Computed values

| Formula | Symmetry | System | Functional | Remark | Result | experiment |
|---|---|---|---|---|---|---|
| AgCuTl₂S₄ | I4̄2m | - | GGA-PBEsol | - | volume 23.3 Å³/atom | - |
| zircon-type LuVO4 | I41/amd | +0.8% biaxial strain in the (001) plane | HSE | without LO-TO splitting | highest zone-center phonon frequency 937 cm-1 | unstrained LuVO4 (I41/amd): highest zone-centre phonon = 901 cm⁻¹ (Raman) |
| Hg2Zn3SSe4 | R3m | +3.6% biaxial strain in the (11-20) plane | PET-OMAD-S (machine-learned potential) | - | lowest optical phonon at the zone centre (negative if imaginary) 15.73 cm⁻¹ | - |
| In₄AlAs₅ | R3m | - | HSE | - | formation energy -0.40 eV/atom | - |
| Ba₂PbSnSe₃S | Pm | uniaxial [001] strain of +1% | PET-OMat-S (machine-learned potential) | - | lowest optical phonon at the zone centre (negative if imaginary) 26.21 cm⁻¹ | - |
| RhPdZnGe | P4mm | - | GGA-PBEsol | without LO-TO splitting | highest zone-center phonon frequency 210 cm-1 | - |
| Ti₄NiCu | P4/mmm | - | LAK | doubtful: it includes the strain energy of another functional's geometry | formation energy -0.15 eV/atom | - |
| two-layer pseudowollastonite (CaSiO3) | C2/c | +1% biaxial strain in the (001) plane | HSE | - | calculated band gap 6.44 eV | - |
| B2 PdCu | - | pressure: 16 GPa | HSE | - | volume 12.4 Å³/atom | PdCu (Pm-3m) at ambient pressure: volume = 13.34 Å³/atom (diffraction) |
| Ti2Cd | I4/mmm | on the lattice of Ti2Ir | BEEF-vdW | - | lowest optical phonon at the zone centre (negative if imaginary) 212.9 cm⁻¹ | - |
| L12 TiAl3 | Pm-3m | -0.5% uniaxial strain along [110] | MEAM (force field) | without LO-TO splitting | highest zone-center phonon frequency 378 cm-1 | - |
| copper | - | - | GGA-PBEsol | - | phonon-limited resistivity at 300 K 1.6 μΩ cm | resistivity = 1.68 μΩ cm (bulk) |
| Co₇Ag | Fm3̄m | - | GGA-PBEsol | - | bulk modulus 219 GPa | - |
| CdMg₂O₃ | P3m1 | - | ωB97X | - | volume 13.5 Å³/atom | - |
| trirutile-type MgBi₂O₆ | - | +1% (001) biaxial strain | r²SCAN | - | volume 12.9 Å³/atom | - |
| epsilon-indium monoselenide | - | +2.4% uniaxial deformation along [0001], cell otherwise fixed | HSE06+D3 | - | calculated smallest direct gap 1.365 eV | unstrained InSe (P-6m2): band gap = 1.31 eV (4 K, near-band-edge photoluminescence peak) |